GGA-PBEsol run on tetragonal Ir₃Au (space group P4/mmm, no. 123) finished: volume per atom = 15 Å^3/atom
SevenNet-0 (machine-learned potential) run on rhombohedral Hf₃Ru₄Zn (space group R-3m, no. 166), ε_biax = +1% in the (0001) plane finished: volume per atom = 16 Å^3/atom
r2SCAN+rVV10 run on Ga2B2N3As (space group P3m1) finished: volume per atom = 13 Å^3/atom
r²SCAN run on cubic Sr₂HfTiO₆ (space group Fm-3m, no. 225), at 10 gigapascals finished: volume per atom = 12 Å^3/atom
r2SCAN-L run on hexagonal Hf₂S (space group P6₃/mmc, no. 194) finished: volume per atom = 19 Å^3/atom
MACE-MPA-0 (machine-learned potential) run on rhombohedral Mo₇Co₆ (space group R-3m, no. 166) finished: volume per atom = 13 Å^3/atom
PET-OMat-S (machine-learned potential) run on tetragonal La₂Li₃AlPb₄ (space group P-4m2, no. 115) finished: volume per atom = 25 Å^3/atom
GGA-PBEsol run on tetragonal MgVIr₄Ga₂ (space group P4/mmm, no. 123) finished: volume per atom = 14 Å^3/atom
HSE run on rhombohedral ScRh₄Ga₃ (space group R-3m, no. 166) finished: volume per atom = 14 Å^3/atom
r2SCAN-L run on MgInSnSb (space group P4mm) finished: volume per atom = 26 Å^3/atom
HSE run on monoclinic CuNbO₃ (space group C2/m, no. 12), +3% [100] uniaxial strain finished: volume per atom = 14 Å^3/atom; vs observed: unstrained CuNbO3 (C2/m): volume 13.54 Å³/atom (diffraction)
GGA-PBEsol run on tetragonal FeCo₈ (space group I4/mmm, no. 139), -1% [110] uniaxial strain finished: volume per atom = 10 Å^3/atom
r²SCAN run on rhombohedral Li₄Zn₃ (space group R-3m, no. 166), relaxed from C2/m finished: volume per atom = 14 Å^3/atom
GGA-PBEsol run on tetragonal Ba₂Pt₄GeSb₃ (space group P-4m2, no. 115), ε_biax = +2.4% in the (110) plane finished: volume per atom = 23 Å^3/atom
EAM (force field) run on orthorhombic Ta₃Co₅ (space group Cmmm, no. 65), -1.2% [010] uniaxial strain (remark: doubtful: it relaxed to a cell whose proportions differ from the given one's by over 8%) finished: volume per atom = 13 Å^3/atom
LDA run on tetragonal CdPb₄Se₅ (space group I4/mmm, no. 139) finished: volume per atom = 27 Å^3/atom